* ordered ZnSe0.5Te0.5 [P3m1], under 2 GPa pressure: HSE06 hybrid DFT volume per atom 25 Å^3/atom
* Se [C2]: PET-OMAD-S (machine-learned potential) volume per atom 24 Å^3/atom [experiment: Se (P21/c): volume 30.28 Å³/atom (diffraction)]
* CuGaSeS [Cc]: PBEsol+U volume per atom 20 Å^3/atom
* alpha-PtO2 [P-3m1]: LDA+U volume per atom 11 Å^3/atom
* Rh4As4Se3S [Cm]: r2SCAN meta-GGA volume per atom 18 Å^3/atom
* AuGaTe2 [I-42d]: HSE06 hybrid DFT volume per atom 30 Å^3/atom
* Co2NiPt2Cu [I4/mmm]: PET-OMat-S (machine-learned potential) volume per atom 13 Å^3/atom
* Zr2AlC [R-3m]: HSE06 hybrid DFT volume per atom 17 Å^3/atom
* KLiBe2P2 [C2/m]: LC-ωPBE volume per atom 17 Å^3/atom
* Y2PdSi [Amm2]: r2SCAN+rVV10 volume per atom 22 Å^3/atom
* Zn3Cd3Se2Te4 [P3m1]: DFT (PBEsol) volume per atom 29 Å^3/atom
* SiC [P3m1]: Vashishta (force field) volume per atom 10 Å^3/atom [experiment: SiC (R3m): volume 10.33 Å³/atom (diffraction)]
* SiH3Br [Pmn21]: r2SCAN+D3(BJ) volume per atom 18 Å^3/atom
* K3H2F [Immm], under 4.5 GPa pressure: DFT (PBEsol) volume per atom 17 Å^3/atom
* Tl3Ga3S3Te2Se [P31m]: DFT-LDA volume per atom 26 Å^3/atom
* ordered AlP0.5As0.5 [P3m1], under 2 GPa pressure: PET-MAD-S 1.6 (machine-learned potential) volume per atom 21 Å^3/atom